{"formula": "α-cristobalite SiO₂ (101) surface", "sg": "#92", "case": "film thickness 12.3 Å", "xc": "r²SCAN+D4", "ionization energy [eV]": 8.67, "measured": "SiO2 (amorphous): ionisation energy 9.4 eV"}
{"formula": "Sc2TiRh5B2", "sg": "P4/mbm", "case": "La substituting for Sc, 1 in 8", "xc": "DFT (PBEsol)", "substitution energy [eV]": 1.88}
{"formula": "La4CoBiSb", "sg": "Amm2", "xc": "HSE06 hybrid DFT", "density of states within about 0.4 eV of the Fermi energy [states/eV per atom]": 0.536, "largest normal-mode wavenumber at the simulation cell's Brillouin-zone center [cm^-1]": 138.4, "mixing enthalpy with respect to Cmmm La₄CoBi₂ and Cmmm La₄CoSb₂ [meV atom⁻¹]": 0.770}
{"formula": "HfS₃", "sg": "#11", "case": "Hf-site Ir, 12.5% Ir-doped", "xc": "HSE06+D3(BJ)", "calculated largest energy gap near the Fermi level [eV]": 1.201, "calculated occupied-unoccupied gap [eV]": 0.426, "total magnetization of the cell [μ_B]": 1, "maximum local spin moment [μ_B]": 0.349, "measured": "undoped HfS3 (monoclinic P2_1/m, P21/m): band gap 2.45 eV (single crystal, UV-VIS absorption)"}
{"formula": "SrMgO2", "sg": "P3121", "xc": "DFT (PBEsol)", "enthalpy of formation [eV/atom]": -2.66}
{"formula": "Na₂PtS₂ (010) surface", "sg": "#71", "case": "film thickness 16.5 Å", "xc": "PET-OMat-S+D3(BJ) (machine-learned potential)", "surface energy γ [J/m2]": 0.71}
{"formula": "CoTeS", "sg": "P3m1", "case": "sheet, 2 layers", "xc": "r2SCAN meta-GGA", "density of states within about 0.2 eV of the Fermi energy [states/eV per atom]": 0.466}
{"formula": "Mg3BN3", "sg": "P4/mmm", "case": "Be substituting for B, 1 in 8", "xc": "SOGGA", "calculated largest energy gap near the Fermi level [eV]": 0.449, "calculated occupied-unoccupied gap [eV]": 0.000}
{"formula": "LaYZnAl", "sg": "#216", "case": "neutral Al-on-Y antisite, 32-atom supercell, elemental reference states", "xc": "DFT (PBEsol)", "defect formation energy [eV]": 0.70}
{"formula": "Hf₂Ti₃CN₄ (110) surface", "sg": "#107", "case": "film thickness 6.5 Å", "xc": "r2SCAN meta-GGA", "work function Φ [eV]": 2.60}
{"formula": "AlPS4", "sg": "C2/m", "case": "sheet, 3 layers", "xc": "HLE16", "ionization energy [eV]": 7.82}
{"formula": "CaMgAl₄", "sg": "#216", "xc": "DFT (PBEsol)", "incompressibility [GPa]": 61}
{"formula": "ordered In₀.₇₅Al₀.₂₅As", "sg": "#42", "xc": "r2SCAN meta-GGA", "directionally averaged hole effective mass (harmonic mean) [m₀]": 0.115}
{"formula": "Y₂Pd₃CuGa₄", "sg": "#115", "xc": "SOGGA", "density of states within about 0.4 eV of the Fermi energy [states/eV per atom]": 0.563}
{"formula": "ordered Sc₂Hf₀.₅Ti₀.₅NbGe₂", "sg": "#121", "xc": "MS1", "density of states within about 0.4 eV of the Fermi energy [states/eV per atom]": 0.689}
{"formula": "Cs₂MnSnTe₄", "sg": "#2", "case": "Mn-site Fe, 1-in-4 replacement", "xc": "r2SCAN meta-GGA", "calculated largest energy gap near the Fermi level [eV]": 0.774, "calculated occupied-unoccupied gap [eV]": 0.774}
{"formula": "Fe₈MnSi₁₅", "sg": "#107", "xc": "DFT (PBEsol)", "density of states within about 0.4 eV of the Fermi energy [states/eV per atom]": 0.403, "spin polarization around the Fermi energy [%]": 6.27, "maximum local spin moment [μ_B]": 2.925}
{"formula": "AgSbSeS₂", "sg": "#8", "xc": "vdW-DF3-opt1", "remark": "doubtful: it includes the strain energy of another functional's geometry", "mixing enthalpy with respect to C2/m AgSbSe₃ and C2/m AgSbS₃ [meV atom⁻¹]": 8.041}
{"formula": "MoO₃", "sg": "#52", "xc": "DFT-LDA", "calculated largest energy gap near the Fermi level [eV]": 1.788, "calculated occupied-unoccupied gap [eV]": 1.788, "measured": "MoO3 (orthorhombic layered, Pnma): band gap 3.0 eV"}
{"formula": "Ti₂NbB₄", "sg": "#71", "case": "Nb-site Zr, 1-in-5 replacement", "xc": "DFT (PBEsol)", "substitution energy [eV]": -0.01}
{"formula": "Ca₂LaN₂ (112̄0) surface", "sg": "#166", "case": "film thickness 5.5 Å", "xc": "DFT (PBEsol)", "surface energy γ [J/m2]": 1.07}
{"formula": "ordered BiInTe₂.₅S₀.₅", "sg": "#6", "xc": "r²SCAN+D3(BJ)", "remark": "doubtful", "average electron effective mass [m₀]": 0.28}
{"formula": "TaWSi", "sg": "#189", "xc": "AM05", "density of states within about 0.4 eV of the Fermi energy [states/eV per atom]": 0.371}
{"formula": "Ga2AlN2P", "sg": "P63mc", "case": "neutral Al vacancy, 36-atom cell, from the pure elements", "xc": "HSE06 hybrid DFT", "remark": "doubtful: it includes the strain energy of another functional's geometry", "defect formation energy [eV]": 5.67}
{"formula": "Ba5BiAs2", "sg": "I4/mcm", "case": "neutral Ba vacancy (4-fold site), 32-atom cell", "xc": "r2SCAN meta-GGA", "density of states within about 0.4 eV of the Fermi energy [states/eV per atom]": 0.354}
{"formula": "Mg₃La₄Y", "sg": "#123", "xc": "r2SCAN meta-GGA", "density of states within about 0.2 eV of the Fermi energy [states/eV per atom]": 1.184}
{"formula": "MgScPd4Sn2", "sg": "R-3m", "case": "neutral Sn vacancy, 32-atom cell, from the pure elements", "xc": "rev-vdW-DF2", "remark": "doubtful: it includes the strain energy of another functional's geometry", "defect formation energy [eV]": 1.96}
{"formula": "rhombohedral CrCl₃", "sg": "#148", "case": "2D sheet, 2-layer", "xc": "rev-vdW-DF2", "average nearest-neighbor distance [angstrom]": 2.342, "thickness between the outermost atoms [angstrom]": 8.419, "average spacing between neighboring layers [angstrom]": 5.752}
{"formula": "D022 NbAl₃", "case": "Nb-site Cd, 6.25% Cd-doped", "xc": "DFT (PBEsol)", "density of states within about 0.4 eV of the Fermi energy [states/eV per atom]": 0.226}
{"formula": "Hf₃AlN", "sg": "#63", "case": "Hf-site Ru (15-fold site), 1-in-18 replacement", "xc": "r2SCAN meta-GGA", "density of states within about 0.4 eV of the Fermi energy [states/eV per atom]": 0.459}
{"formula": "Ca₂MnBr₆", "case": "Br-site Te (next to 2 Ca and 1 Mn) in a sheet, 1-in-18 replacement", "xc": "HSE06 hybrid DFT", "remark": "doubtful", "ionization energy [eV]": 6.64}
{"formula": "LaPt", "sg": "Cmcm", "case": "(100) surface, 7.9 Å film", "xc": "DFT (PBEsol)", "density of states within about 0.2 eV of the Fermi energy [states/eV per atom]": 0.799}